DFT results

Crystal, Symmetry, Functional, E_form [eV atom⁻¹], expt.
NaSb (sodium antimonide), P2_1/c, PBE0, -0.4, "formation enthalpy -64 kJ/mol (298 K, thermochemical tables)"